Crystal  Space group  Theory  Remark  Result  lab value
MnFeAl  P4/nmm, #129  DFT (r2SCAN)  -  largest atomic moment 3.55 μB; magnetisation 0.00 T; size of the spin polarisation at Fermi level 0.00 %; lead of parallel spins over the best other order -5 meV per magnetic atom  -
MnNi6As  Fm-3m, #225  DFT (r2SCAN)  -  largest atomic moment 3.56 μB; magnetisation 0.90 T; size of the spin polarisation at Fermi level 24 %; lead of parallel spins over the best other order 38 meV per magnetic atom  -
FeO  P-1  r2SCAN+U  -  largest atomic moment 3.45 μB; magnetisation 0.00 T; lead of parallel spins over the best other order -31 meV per magnetic atom  FeO (Fm-3m): ordered moment 4.03 μB (for Fe, for the composition Fe₀.₉₉O, at 8 K, by neutron diffraction, on a powder)
Ca3Mn2O7  I4/mmm, #139  DFT (r2SCAN)  -  largest atomic moment 2.36 μB; magnetisation 0.00 T; lead of parallel spins over the best other order -89 meV per magnetic atom  -
Co3(C2O4)(SeO3)2  C2/m, #12  r2SCAN+U  -  largest atomic moment 2.62 μB; magnetisation 0.00 T; lead of parallel spins over the best other order -11 meV per magnetic atom  -
ZnV3O7  Pnma, #62  r2SCANh  the magnetic order is undecided  largest atomic moment 0.72 μB; magnetisation 0.26 T; lead of parallel spins over the best other order 0.6 meV per magnetic atom  -
TlCrO3  Pnma  DFT (r2SCAN)  -  largest atomic moment 2.37 μB; magnetisation 0.00 T; lead of parallel spins over the best other order -30 meV per magnetic atom  ordered moment 2.46 μB (for Cr, at 1.5 K, by neutron diffraction, on a polycrystal)
TaMnAl  Cmcm  DFT (r2SCAN)  -  largest atomic moment 2.91 μB; magnetisation 0.00 T; size of the spin polarisation at Fermi level 0.00 %; lead of parallel spins over the best other order -145 meV per magnetic atom  -
Ti6GaSb  Pm-3, #200  DFT (r2SCAN)  -  largest atomic moment 0.67 μB; magnetisation 0.00 T; size of the spin polarisation at Fermi level 0.00 %; lead of parallel spins over the best other order -7 meV per magnetic atom  -
Sc2Co  I4/mcm, #140  DFT (r2SCAN)  -  largest atomic moment 0.87 μB; magnetisation 0.00 T; size of the spin polarisation at Fermi level 0.00 %  -
TiV2O6  P42/mnm, #136  hybrid DFT (HSE06)  -  largest atomic moment 0.81 μB; magnetisation 0.26 T; lead of parallel spins over the best other order 1 meV per magnetic atom  -
Co2Ge  Pnma  DFT (r2SCAN)  -  largest atomic moment 1.20 μB; magnetisation 0.58 T; size of the spin polarisation at Fermi level 45 %; lead of parallel spins over the best other order 5 meV per magnetic atom  -
Ti2VO4  C2221, #20  r2SCAN+U  -  largest atomic moment 2.10 μB; magnetisation 0.00 T  -
Fr2K4Co2O5  P42/mnm  r2SCAN+rVV10  -  largest atomic moment 2.22 μB; magnetisation 0.00 T; lead of parallel spins over the best other order -88.8 meV per magnetic atom  -
Ge2MoO6  C2/c  r2SCAN+U  -  largest atomic moment 1.07 μB; magnetisation 0.20 T; lead of parallel spins over the best other order 1 meV per magnetic atom  -
Fe7Ti5O18  P1, #1  r2SCAN+U  -  largest atomic moment 3.90 μB; magnetisation 0.15 T; lead of parallel spins over the best other order -55 meV per magnetic atom  -
CaLaFeTaO6  Pc  r2SCAN+U  -  largest atomic moment 3.45 μB; magnetisation 0.00 T; lead of parallel spins over the best other order -5 meV per magnetic atom  -
SrNiF4  Cmc21  r2SCAN+U  -  largest atomic moment 1.73 μB; magnetisation 0.00 T; lead of parallel spins over the best other order -31 meV per magnetic atom  -
Nb4VS8  P63/mmc  r2SCAN+rVV10  the magnetic order is undecided  largest atomic moment 1.73 μB; magnetisation 0.09 T; size of the spin polarisation at Fermi level 11 %; lead of parallel spins over the best other order 0.0 meV per magnetic atom  -
henmilite (Ca2Cu[B(OH)4]2(OH)4)  -  r2SCAN+rVV10  -  largest atomic moment 0.66 μB; magnetisation 0.00 T; lead of parallel spins over the best other order -2 meV per magnetic atom  -
MnNiSi2  P21, #4  DFT (r2SCAN)  -  largest atomic moment 1.70 μB; magnetisation 0.00 T; size of the spin polarisation at Fermi level 0.00 %; lead of parallel spins over the best other order -29.1 meV per magnetic atom  -
β-chromic phosphate  -  hybrid DFT (HSE06)  -  largest atomic moment 2.42 μB; magnetisation 0.00 T; lead of parallel spins over the best other order -9 meV per magnetic atom  ordered moment 2.5 μB (β, CrVO4 type, for Cr, neutron diffraction)
MgFeGe2O6  C2/c, #15  r2SCAN+U  -  largest atomic moment 3.41 μB; lead of parallel spins over the best other order -1 meV per magnetic atom  -
K2NaVOF5  I4mm, #107  r2SCAN+U  the magnetic order is undecided  largest atomic moment 0.74 μB; magnetisation 0.08 T; lead of parallel spins over the best other order 0.0 meV per magnetic atom  -
MnSn4  I4/mmm, #139  r2SCAN+rVV10  -  largest atomic moment 3.68 μB; magnetisation 0.32 T; size of the spin polarisation at Fermi level 18 %; lead of parallel spins over the best other order 29 meV per magnetic atom  -
Mn2FeAsO6  P21/c, #14  DFT (r2SCAN)  -  largest atomic moment 4.09 μB; magnetisation 0.59 T; lead of parallel spins over the best other order -92.3 meV per magnetic atom  -
Cu3MoSe4  P-43m, #215  r2SCAN+rVV10  -  largest atomic moment 0.62 μB; magnetisation 0.07 T; size of the spin polarisation at Fermi level 100 %; lead of parallel spins over the best other order 12 meV per magnetic atom  -
Sr2Fe4GeP3  Amm2  DFT (r2SCAN)  -  largest atomic moment 2.47 μB; magnetisation 0.00 T; size of the spin polarisation at Fermi level 0.00 %; lead of parallel spins over the best other order -133 meV per magnetic atom  -
HgCrO(PO4)  C2/c, #15  r2SCAN+U  -  largest atomic moment 2.37 μB; magnetisation 0.00 T; lead of parallel spins over the best other order -22 meV per magnetic atom  -
Ni5Ge  Cmme  DFT (r2SCAN)  -  largest atomic moment 0.62 μB; magnetisation 0.00 T; size of the spin polarisation at Fermi level 0.00 %; lead of parallel spins over the best other order -4 meV per magnetic atom  -
Ta2CoB2  P4/mbm  DFT (r2SCAN)  the magnetic order is undecided  largest atomic moment 1.63 μB; magnetisation 0.00 T; size of the spin polarisation at Fermi level 0.00 %; lead of parallel spins over the best other order -1 meV per magnetic atom  -
CrP3O9  Cc  hybrid DFT (HSE06)  the magnetic order is undecided  largest atomic moment 2.44 μB; magnetisation 0.22 T; lead of parallel spins over the best other order -1 meV per magnetic atom  -